First-principles data

[r²SCAN+rVV10] imiterite (Ag₂HgS₂) (space group P2₁/c): density = 7.88 g/cm³, energy above competing phases = -4 meV/atom, cohesive energy = 2.81 eV/atom; vs measured: density = 7.846 g/cm³ (imiterite, calculated from cell, X-ray)
[r2SCAN] Ta₃P (space group P4₂/n): width of the hyperbolic range of photon energy = 0.00 eV, chroma C* = 2, lightness L* = 78, redness a* = 0.00, yellowness b* = 2.4, least plasma energy over polarisations = 2.19 eV
[r²SCAN+rVV10] AgAl₅Te₈ (space group P-42m): shear modulus = 18 GPa, Young's modulus = 46 GPa
[r2SCAN] beryllium aluminum oxide (BeAl₂O₄) (space group Pnma): energy of formation = -3.24 eV/atom; vs measured: formation enthalpy = -549.4 kcal/mol (298 K)
[r²SCAN+U] weberite strontium pyroantimonate: shear modulus = 89 GPa, Young's modulus = 222 GPa
[r2SCAN] Nb7B4C4 (space group Immm): shear modulus = 199 GPa, Young's modulus = 487 GPa
[perturbation theory (r²SCAN)] Cd₂ZnTe₃ (space group Cc), temperature: 600, bands: hse06, carriers: holes, doping: 19: electronic permittivity, as AMSET was given it = 7.6
[phonons at Γ and the response to a field (r²SCAN)] uklonskovite (NaMg(SO₄)F·2H₂O): static permittivity, as AMSET was given it = 5.9, polar phonon's effective energy = 52 meV
[a photodiode's simulation (drift-diffusion, with HSE06's gap and AMSET on r²SCAN's bands)] K2NiF4-type CaNdAlO₄ (space group I4mm): photodiode bandwidth = 3.80 GHz, bandwidth-efficiency product = 3.80 GHz, saturation current density = 613.3 A/cm², quantum efficiency at 193 nm = 100 %
[revTPSS] ordered Hf₀.₂₅Zr₀.₇₅N (space group R-3m): net moment = 0.00 μB/atom
[HSE06 with spin-orbit coupling] As₂TeSe₂ (space group R-3m): excess of the least direct gap over the band gap by HSE06 with spin-orbit coupling = 0.00 eV, narrowing of HSE06's band gap by spin-orbit coupling = 0.06 eV
[HSE06, on the structure from r²SCAN0] alamosite (lead metasilicate): electronic permittivity in HSE06 = 3.50
[AMSET without the carriers' screening of phonons (r²SCAN's bands fitted to HSE06's, with spin-orbit coupling)] α-KNO3 (space group Pnma), temperature: 300, bands: hse06, carriers: holes, doping: 19: mobility of holes at 300 K by AMSET = 0.0 cm²/(V s), mobility of holes at 300 K by AMSET along the second-best axis = 0.0 cm²/(V s), share of polar phonons in the pure crystal's scattering of holes at 300 K = 98 %, rate at which polar phonons scatter holes in the pure crystal at 300 K = 1024.2 per ps, mobility with 10¹⁹ holes per cm³ at 300 K by AMSET = 0.0 cm²/(V s), conductivity with 10¹⁹ holes per cm³ at 300 K by AMSET = 0.00 S/cm
[r2SCAN] KScTe₄ (space group P4/nbm): energy of formation = -0.96 eV/atom
[r2SCAN] ThCo₂Ga₃ (space group P6/mmm): energy of formation = -0.38 eV/atom
[HSE06, on the structure from r²SCAN+U] iron cobaltite (Co₂FeO₄) (space group Imma): electronic permittivity = 5.47
[HSEsol] Magnéli phase tetravanadium heptoxide: theoretical band gap = 1.38 eV; vs measured: band gap = 0.15 eV
[r²SCAN+rVV10] CABB (Cs₂AgBiBr₆) (space group Fm-3m), (111) facet: surface energy = 0.22 J/m2
[r²SCAN+rVV10] ScInSn (space group Cmcm): spin polarisation of the current, negative for the minority spin = 0.00 %, root-mean-square Fermi velocity = 5.97 10⁵ m/s, lowest plasma frequency of any direction = 4.02 eV, resistivity times mean free path = 15.0 10⁻¹⁶ Ω m², resistivity times mean free path, along the best axis = 10.4 10⁻¹⁶ Ω m², resistivity times mean free path, along the worst axis = 19.2 10⁻¹⁶ Ω m²
[G0W0 from r²SCAN] Pt₂AgGa (space group P4/mmm): lifetime of electrons at 2 eV by G0W0 = 14.4 fs, inelastic mean free path of electrons at 2 eV by G0W0 = 14.2 nm, inelastic mean free path of electrons at 5 eV by G0W0 = 3.2 nm, lifetime of holes at 2 eV by G0W0 = 10.2 fs, inelastic mean free path of holes at 2 eV by G0W0 = 2.97 nm
[r²SCAN+rVV10] arsenopyrite-type RuSbTe(11-1) slab: surface energy = 1.39 J/m2
[HSE06 without spin-orbit coupling, at 300 K] Li₂SbF₅ (space group Cm), carriers: electrons: density-of-states mass of the electrons in HSE06 without spin-orbit coupling = 1.98 mₑ
[HSE06] barium trisulfide (BaS₃) (space group P-42₁m): theoretical least direct gap = 2.48 eV, theoretical band gap with spin-orbit coupling = 2.45 eV; vs measured: BaS3 (P-421m): optical gap = 2.6 eV (give or take 0.1, at room temperature, from a Tauc plot of transmittance, on a polycrystalline film)
[HSE06] SrAgO₂ (space group C2/m) (remark: without LO-TO splitting): top optical phonon = 524 cm-1
[r2SCAN] Zr₆ZnIn₅(100) slab (space group Cmmm): work function = 3.90 eV
[Boltzmann equation in r²SCAN] α-Ga4GeO8 (space group C2/m): share of the lattice thermal conductivity that is tunnelling between modes in r2SCAN at 300 K = 2.36 %, ratio of the best direction's lattice thermal conductivity to the worst's at 300 K by the Boltzmann equation in r2SCAN = 2.42, lattice thermal conductivity in its worst direction at 300 K by the Boltzmann equation in r2SCAN = 9.29 W/(m K), mean width of the phonons, as a share of their frequency, in r2SCAN at 300 K = 1.4 %, mean lattice thermal conductivity at 300 K by the Boltzmann equation in r2SCAN = 15.00 W/(m K)
[r²SCAN, with independent particles] fcc calcium: film's extinction coefficient k at 193 nm = 1.25, film's refractive index n at 193 nm = 0.45, thickness for an optical density of 3 at 193 nm = 95 nm
[r²SCAN+U] Ba₂SrY₂Cu₂PtO₁₀ (space group C2/m): density = 6.73 g/cm³, energy above competing phases = -7 meV/atom
[r2SCAN] YIn₇ (space group Fm-3m): density = 7.20 g/cm³, energy above competing phases = 42 meV/atom, states at Fermi level = 0.45 per eV per atom
[HSE06] K5CoO2Se (space group P4/mmm): theoretical least direct gap = 2.31 eV
[the Boltzmann equation for a metal (on r²SCAN's electron-phonon coupling, with PBEsol's spin-orbit correction)] Sc₁₀Tl₄O₃ (space group I4/mmm): mean free path of electrons at 300 K in r2SCAN, with any correction for spin-orbit coupling = 3.1 nm, phonon-limited resistivity at 300 K = 95.95 μΩ cm, resistivity at 300 K of a square wire 8 nm wide in r2SCAN, with any correction for spin-orbit coupling = 90.5 μΩ cm, Drude lifetime of the electrons at 300 K in r2SCAN, with any correction for spin-orbit coupling = 12.4 fs, ratio of the highest to the lowest resistivity by direction in r2SCAN, with any correction for spin-orbit coupling = 3.03, phonon-limited resistivity at 300 K along the best direction in r2SCAN, with any correction for spin-orbit coupling = 74.50 μΩ cm
[r2SCAN] HgGa4As4Se (space group R3m): volume = 23.9 Å³/atom